{"compound": "CaPdPb", "space_group": "P-62m", "method": "r²SCAN", "bandwidth of hyperbolic dispersion [eV]": 0.00, "chroma C*": 11, "CIELAB lightness": 82, "CIELAB a*": -6, "b* color value (+ yellow, − blue)": 9, "lowest principal plasma energy [eV]": 3.35}
{"compound": "Li2CaSiS4", "space_group": "I-42m", "method": "r²SCAN, of the electrons alone, at long wavelengths", "birefringence": 0.005, "n": 2.125}
{"compound": "Mg₂PN₃", "space_group": "Cmc2₁", "method": "r²SCAN's bands and phonons, by Fröhlich's formula", "Fröhlich polaron coupling constant for the carrier type with stronger coupling, using phonons from r2SCAN": 2.1}
{"compound": "Na2HgSnSe4", "space_group": "I-4", "method": "r²SCAN+rVV10", "E_form [eV per atom]": -0.73}
{"compound": "MnIBr₃", "space_group": "P2/c", "method": "r²SCAN+U+rVV10", "calculated energy gap [eV]": 0.47}
{"compound": "anticotunnite lithium oxide", "method": "DD-RSH-CAM", "calculated energy gap [eV]": 9.72, "expt.": "Li2O (Fm-3m): optical gap = 6.6 eV (optical absorption)"}
{"compound": "beryllium cadmium tin phosphide (BeCdSn₂P₄)", "space_group": "I-4", "method": "HSE06", "E_form [eV per atom]": -0.20}
{"compound": "antifluorite sodium oxide", "method": "r²SCAN+U", "net magnetization [μ_B/atom]": 0.00}